K2AgNbS4 (No. 70); r²SCAN+rVV10; net spin moment 0.00 μ_B/atom
GeO2 (No. 1); PBE; density ρ 2.32 g cm⁻³; energy above the lowest-energy combination of other phases 158 meV per atom; cohesion energy 4.76 eV per atom; vs measured: GeO2 (rutile, P42/mnm): cohesive energy 340.9 kcal/mol; GeO2 (tetragonal, P42/mnm): density 6.24 g/cm³
BiHgS2Cl (C2/m); vdW-DF3-opt2; ΔEf -0.48 eV per atom
K2MgSnS4 (No. 82); HSE06; calculated band gap Eg 3.59 eV
Chevrel phase LiMo6Se8 (No. 148); r²SCAN (remark: the magnetic order is undecided); maximum atomic magnetic moment μ_max 0.05 μB; μ0M 0.02 T; spin polarization ratio at the Fermi energy (absolute value) 10 %; FM stabilisation energy against the most favourable competing order 0.0 meV per magnetic atom
SrFe2Si2O8 (No. 147); r²SCAN+U; density ρ 3.36 g cm⁻³; energy above the lowest-energy combination of other phases 37 meV per atom
BaTiSe2S (Cmc21); r²SCAN+rVV10; net spin moment 0.00 μ_B/atom
Rb2SiCl6 (Fm-3m); DD-r²SCANH with spin-orbit coupling; calculated band gap Eg 6.28 eV
KBaSb (No. 194); HSE06; calculated band gap Eg 0.78 eV
CuMnWO6 (No. 113); r²SCAN; net spin moment 0.00 μ_B/atom
CoAlSe2 (No. 122); r²SCAN; atomic volume 21.7 Å^3/atom
Gd8C4Br3 (No. 166); r²SCAN+rVV10; atomic volume 22.2 Å^3/atom
Ca3MnN3 (No. 176); r²SCAN; density ρ 3.25 g cm⁻³; energy above the lowest-energy combination of other phases 24 meV per atom; cohesion energy 4.43 eV per atom
VPS3 (No. 36); r²SCAN; atomic volume 20.3 Å^3/atom
Li3Ni4SbO8 (C2/m); PBEsol+DMFT at 600 K; relative spectral weight of the magnetic ions at the poorer edge of that gap 0.0 %
Fe2Cl3 (No. 8), double counting: following, kelvin: 600; PBEsol+DMFT at 600 K, paramagnetic; Eg (DMFT, paramagnetic) 2.8 eV; largest dynamically screened local magnetic moment along a single axis in the paramagnetic phase (DMFT) 3.9 μB; max. local √⟨m_z²⟩ (DMFT) 3.91 μB
NiCoF4 (P21/c); r²SCAN; calculated min. direct gap 2.03 eV
La2Rh9B6 (No. 191); PBE; density ρ 8.81 g cm⁻³; energy above the lowest-energy combination of other phases -74 meV per atom; cohesion energy 6.38 eV per atom; DOS at EF 0.24 per eV per atom
KNa2Cu3Te3 (P63/mmc); HSE06; calculated band gap Eg 1.72 eV
ThSb2 (No. 129); r²SCAN+rVV10; ΔEf -0.93 eV per atom
AgZnBS3 (No. 20); r²SCANh; calculated band gap Eg 3.10 eV
γ-MgAgSb; HSE06; calculated band gap Eg 0.00 eV; vs measured: MgAgSb (I-4c2): band gap 0.16 eV (estimate from experiment)
KNaTa2O6 (No. 148); r²SCAN; net spin moment 0.00 μ_B/atom
MgRhPdSb (No. 216), no spin; r²SCAN; incompressibility 133 GPa